According to DFT-PBEsol, a (100) film of CoNiCu (about 12 Å thick ({0001} on the underlying hexagonal axes), with Ru for the outermost Co) has a work function φ of 5.48 eV.
At the DFT-PBEsol level, the (0001) surface plane of Ru (6.4 Å film) shows a work function φ of 5.25 eV. In experiments on it, the work function is 5.51 eV ((0001) face).
At the DFT-r2SCAN level, a film with its surfaces parallel to the (100) planes of NaAlSi (about 8 Å thick, with Sn for the outermost Al) shows a work function φ of 3.80 eV.
According to DFT-PBE, the (110) surface plane of Hf2CN in P4/mmm (6.8 Å film) has a work function φ of 2.91 eV.
At the DFT-PBE level, the (100) surface of TiPtSi2 in Pmn21 (7.1 Å film) shows a work function φ of 3.81 eV.
At the DFT-PBE level, the (001) surface of FeB in Cmcm (4.4 Å film) shows a work function φ of 5.00 eV. Experimentally, FeB (Pnma) has a work function of 3.6 eV.
At the DFT-PBEsol level, the (110) surface plane of face-centered cubic Ti (10.0 Å film) shows a work function φ of 3.38 eV. In the lab, Ti (hcp, P63/mmc) shows a work function of 4.33 eV.
According to PW91, the (110) surface plane of NbP in I4_1md (5.9 Å film) has a work function φ of 3.87 eV.
At the DFT-r2SCAN level, the (100) surface plane of CoPdSi2 in P2_1 (4.6 Å film) shows a work function φ of 4.75 eV.
At the DFT-r2SCAN level, the (110) surface of FeNiP4 in P2/m (7.5 Å film) (remark: doubtful) shows a work function φ of 5.31 eV.
According to DFT-PBE, Ta(Nb) in a sheet of NbSSe (under +1% of biaxial strain in its plane, 8.33% Ta) (remark: doubtful) has a work function φ of 5.66 eV.
According to DFT-PBE, the (110) surface plane of bct In (21.9 Å film) has a work function φ of 3.98 eV. In experiments on In (I4/mmm), the work function is 4.12 eV.
At the PW91 level, a neutral Te vacancy (6-fold site) in a sheet of Sb2Te3 (under -2% of biaxial strain in its plane, 45-atom cell) shows a work function φ of 4.21 eV.
According to DFT-PBE, the (100) surface of MgMnGe in P4/nmm (9.7 Å film) has a work function φ of 4.22 eV.
According to DFT-PBEsol, the (010) surface plane of Ta2NbP3 in Amm2 (8.2 Å film) (remark: doubtful: the cell's symmetry or starting geometry may have kept it from a lower structure) has a work function φ of 4.22 eV.
According to DFT-PBE, the (001) surface plane of α-Fe (7.1 Å film) has a work function φ of 3.84 eV. When it is measured, the work function is 4.67 eV ((001) face).
According to DFT (LDA), the (10-10) surface plane of HfCoGa in P-62m (17.9 Å film) has a work function φ of 3.98 eV.
According to DFT-r2SCAN, the (11-20) surface plane of WMo2C3 in P-6m2 (7.2 Å film) has a work function φ of 4.41 eV.
According to vdW-DF-cx, a nanosheet of FeGa2S4 has a work function φ of 4.35 eV.
According to DFT-PBE, the (11-20) surface of TaW2N3 in P-6m2 (5.8 Å film) has a work function φ of 4.50 eV.
According to DFT (LDA), the (010) surface of RhCo2 in Immm (9.0 Å film) has a work function φ of 5.08 eV.
According to DFT-PBE, the (11-20) surface plane of HfWVC3 in P3m1 (7.8 Å film) has a work function φ of 3.90 eV.
At the DFT (LDA) level, the (100) surface plane of MoAs2 in C2/m (11.8 Å film) shows a work function φ of 4.76 eV.
According to DFT-PBEsol, the (100) surface plane of tetragonal MoO2 (11.5 Å film) has a work function φ of 4.45 eV. Experiment gives MoO2 (P21/c) a work function of 5.9 eV (photoemission spectroscopy).
According to DFT-PBE, the (11-20) surface plane of ZrNbN2 in P-6m2 (7.7 Å film) has a work function φ of 3.81 eV.
At the DFT-PBE level, the (0001) surface of Fe3Sn in P63/mmc (8.5 Å film) shows a work function φ of 4.31 eV.
According to DFT-PBEsol, the (100) surface plane of YFe2Si2 in I4/mmm (3.9 Å film) (remark: doubtful) has a work function φ of 4.36 eV.
According to DFT-PBE, a film with its surfaces parallel to the (100) planes of TiSi (about 10 Å thick, with Al for the outermost Si) has a work function φ of 3.36 eV.
At the DFT (LDA) level, a nanosheet of ReSTe in P6_3mc (4 layers) (remark: doubtful) shows a work function φ of 4.08 eV.
According to r2SCAN+rVV10, a sheet of 1T-TaS2 in P-3m1 (2 layers) has a work function φ of 5.19 eV. In experiments on TaS2 (P-3m1), the work function is 5.2 eV.
At the DFT (LDA) level, the (11-20) surface plane of CuCrSe2 in R3m (3.6 Å film) shows a work function φ of 4.90 eV.
At the DFT-r2SCAN level, the (11-20) surface of AlCu in P-6m2 (5.5 Å film) (remark: doubtful) shows a work function φ of 4.17 eV.